Calculated properties

Crystal & Space group & System & experiment & Functional & Remark & Result \\
\hline
rhombohedral Ta4Fe15NiRh4 & R3m & - & - & HSE & - & density of states N(E) averaged over approximately E_F ± 0.4 eV 0.549 states/eV per atom; electron spin polarization in an energy window around E_F -36.35 %; maximum spin magnetic moment on a single atom 2.935 μB \\
tetragonal Fe2Co3Pd3 & P-4m2 & neutral B interstitial, 32-atom supercell & - & r²SCAN & - & maximum host-atom displacement Δr_max 0.127 Å \\
Ru4NiAl2Ge3 & Cm & - & - & PET-OMat-S (machine-learned potential) & - & isotropic shear modulus μ (Hill approximation) 69.70 GPa; Young's modulus (Voigt–Reuss–Hill average) 186.6 GPa; frequency of the highest optical mode at Γ in the computed cell 322.8 cm^-1; energy of mixing ΔE_mix (reference states: Ru4NiGe5 and Ru4NiAl5, both in space group C2/m) -39.24 meV per atom; ν (Hill average) 0.339; longitudinal wave velocity of the polycrystalline aggregate 5.627 km s⁻¹ \\
trigonal TaNbMo2C2 & P3m1 & neutral C vacancy (next to 3 Mo and 3 Nb), 24-atom supercell & - & r²SCAN & - & average outward relaxation of the first-neighbor shell around the defect 0.015 Å; maximum host-atom displacement Δr_max 0.066 Å \\
triclinic Cu4Ga3AlSe8 & P1 & P at the Se position (site 4 of 8), 1 out of 16 & - & r²SCAN & - & lattice parameter a 5.588 Å; cell parameter along the b axis 6.797 Å; cell parameter along the c axis 10.44 Å; mean distance between the dopant and its 4 nearest neighbours 2.265 Å; relative change in volume per atom -0.783 % \\
orthorhombic WMo3S6Se2 & Imm2 & neutral H interstitial, 24-atom supercell & - & HSEsol & doubtful & calculated widest band gap in the vicinity of the Fermi level 0.885 eV; total spin moment per cell 0.500 μB; maximum spin magnetic moment on a single atom 0.122 μB \\
tetragonal FeIn2S4 & I-42m & - & FeIn2S4 (alloy, Fd-3m): band gap 1.46 eV (20 K, optical transmission) & GGA-PBEsol & - & calculated electronic band gap 0.0 eV \\
monoclinic Rb2SrSn2Se4 (010) surface & C2/m & 4.2 Å thick & - & HSE & - & calculated electronic band gap 1.8 eV \\
orthorhombic YScN2 & Pmm2 & C at the N position (site 6 of 8), 1 out of 16 & - & HSE & doubtful: a hybrid seldom loses a moment, so this one has probably kept a false state from its start & calculated widest band gap in the vicinity of the Fermi level 0.231 eV; calculated E_LUMO − E_HOMO 0.000 eV; total spin moment per cell 0.000 μB; maximum spin magnetic moment on a single atom 0.000 μB \\
hexagonal Ti5Pt3 & P63/mcm & - & - & GGA-PBEsol & - & density of states N(E) averaged over approximately E_F ± 0.4 eV 1.148 states/eV per atom \\
orthorhombic SrAgZn2In (100) surface & Imm2 & 8.6 Å thick & - & HSE & doubtful: it includes the strain energy of another functional's geometry & surface formation energy 0.7 J/m^2 \\
tetragonal MnFe2Al & I4/mmm & - & - & GGA-PBEsol & - & lattice parameter a 3.959 Å; cell parameter along the c axis 5.589 Å \\
V2Se3 & - & nanosheet & - & HISS & doubtful: the k-points may have missed a band edge, or a crossing of bands & ionization potential 5.4 eV \\
RbNaCuP & P21/m & - & - & TASK & - & calculated widest band gap in the vicinity of the Fermi level 1.415 eV; calculated E_LUMO − E_HOMO 1.415 eV \\
CaLaPd4Ga2 & - & (11-20) film, about 9 Å thick, with Sr for the outermost Ca & - & GGA-PBEsol & - & density of states N(E) averaged over approximately E_F ± 0.2 eV 0.577 states/eV per atom \\
orthorhombic Zr3TaN2 & Cmcm & - & - & SevenNet-0 (machine-learned potential) & without LO-TO splitting & highest Γ-point phonon frequency 506 cm^-1 \\
monoclinic MgCdTe2 (010) surface & Cm & 11.4 Å thick & - & HSE03 & doubtful: it includes the strain energy of another functional's geometry & surface formation energy 0.3 J/m^2 \\
monoclinic Rb3NbSeSTe2 & Cm & - & - & r²SCAN & - & bulk modulus K 13 GPa \\
tetragonal Al2MoO6 (001) surface & P42/mnm & 8.6 Å thick & - & HSE & - & calculated electronic band gap 3.0 eV \\
Heusler MnCo2Si & Fm-3m & - & ordered moment 3.6 μB (L21, for Mn) & WC & - & density of states N(E) averaged over approximately E_F ± 0.4 eV 0.366 states/eV per atom; maximum spin magnetic moment on a single atom 3.019 μB \\
monoclinic Ba3Zn4Ge2 (110) surface & C2/m & 16.5 Å thick & - & HSE & - & WF 3.1 eV \\
tetragonal Ta2VSi2 (100) surface & P4/mbm & 12.9 Å thick & - & N12 & - & density of states N(E) averaged over approximately E_F ± 0.2 eV 0.711 states/eV per atom \\
trigonal TaPt2Se6 & P-3m1 & Bi at the Ta position, 1 out of 4 & - & LDA & doubtful: it includes the strain energy of another functional's geometry & substitution energy E_sub 1.5 eV \\
trigonal InAl2NAs2 (11-20) surface & P3m1 & 5.8 Å thick & - & PET-OMat-S (machine-learned potential) & - & surface formation energy 0.7 J/m^2 \\
Ca3IrAl3Si2 & - & (10-10)-oriented film, about 12 Å thick, orientation given in the ordered crystal's axes, with magnesium in place of the outermost calcium & - & HSE & - & WF 4.1 eV \\
orthorhombic BeSiN2 & - & - & - & WC & - & calculated minimum direct band gap 5.622 eV \\
monoclinic BaCaSr2Zn2Bi4 & Cm & - & - & HSE & - & volume 34 Å3/atom \\
Mg3Zn5S7Se & P3m1 & Al substituting for Zn (site 5 of 5), 1 in 15 & - & r²SCAN & - & lattice parameter a 3.922 Å; cell parameter along the c axis 25.44 Å; mean distance between the dopant and its 4 nearest neighbours 2.293 Å; relative change in volume per atom 0.598 % \\
monoclinic Sn4Ge5Si7 & Cm & Pb at the Si position (site 1 of 7), 1 out of 14 & - & HSE & - & density of states N(E) averaged over approximately E_F ± 0.4 eV 0.036 states/eV per atom \\
cubic Cs2PoAt6 (111) surface & Fm-3m & 13.8 Å thick & - & TASK & - & conduction band minimum below the vacuum level 3.7 eV \\
orthorhombic GaAl2P2Sb & Imm2 & neutral Sb-on-Ga antisite, 30-atom cell, chemical potentials of the pure elements & - & r²SCAN & - & formation energy E_f 2.3 eV \\
Rh2PtAl & I-4m2 & - & - & HSE & - & density of states N(E) averaged over approximately E_F ± 0.4 eV 0.751 states/eV per atom \\